First-principles data

K2Sn(SO4)2 (R-3m, No. 166) was studied in r²SCAN, where its shear modulus of elasticity equals 24 GPa and its elastic modulus (E) equals 61 GPa.
The (021) face of Ti2TaPt5 (Ibam, No. 72) was studied in r²SCAN, where its vacuum work function equals 4.76 eV.
The (331) surface of Pb2La2O7 (Fd-3m) was studied in r²SCAN (remark: may be polar), where its surface formation energy equals 1.16 J/m².
Ba2SrMoO6 (P21/c, No. 14) was studied in r²SCAN, where its atomic volume equals 15.8 Å³/atom.
Within r²SCAN, La16MnPd31B32C16 (I-42m, No. 121) (non-spin-polarized) is found to have an atomic volume of 13.4 Å³/atom.
chalcopyrite MgSiN2 (I-42d) was studied in a hybrid's calculation of manganese's light (HSE06 ΔSCF on r2SCAN+U's structure, scaled to measurement), where its Mn²⁺ emission energy equals 1.93 eV.
Within r²SCAN, Sc8OsV7O32 (I-4, No. 82) is found to have a total magnetic moment per atom of 0.06 μB per atom.
The (01-12) face of Mg18Zn8WO27 (R-3m, No. 166) was studied in r²SCAN, where its vacuum work function equals 2.32 eV.
The neutral oxygen vacancy in Cu6NbO8 (I422, No. 97) was studied in r²SCAN, where its vacancy-induced change in total magnetic moment equals 0.42 Bohr magnetons.
Within r²SCAN, the (21-30) face of BaPt3Cu2 (P6/mmm, No. 191) is found to have a vacuum work function of 3.55 eV.
Within r²SCAN, SrY (P-3m1, No. 164) is found to have a bulk modulus B0 of 22 GPa.
CaTiMo(PO4)3 (R3c, No. 161) was studied in r2SCAN+U, where its calculated bandgap equals 1.33 eV.
Within r2SCANh, Zn16InAl15O16N16 (Cm, No. 8) (non-spin-polarized) is found to have a formation enthalpy of -1.66 eV per atom.
Within r²SCAN, the (11-23) face of CdIn4As4Se (R3m, No. 160) is found to have a surface formation energy of 0.63 J/m².
Within GGA-PBEsol, Sc2SbS (R-3m, No. 166) is found to have an atomic volume of 20.4 Å³/atom.
Within r2SCAN+rVV10, NaTlBi (Pnma, No. 62) is found to have an atomic volume of 29.5 Å³/atom.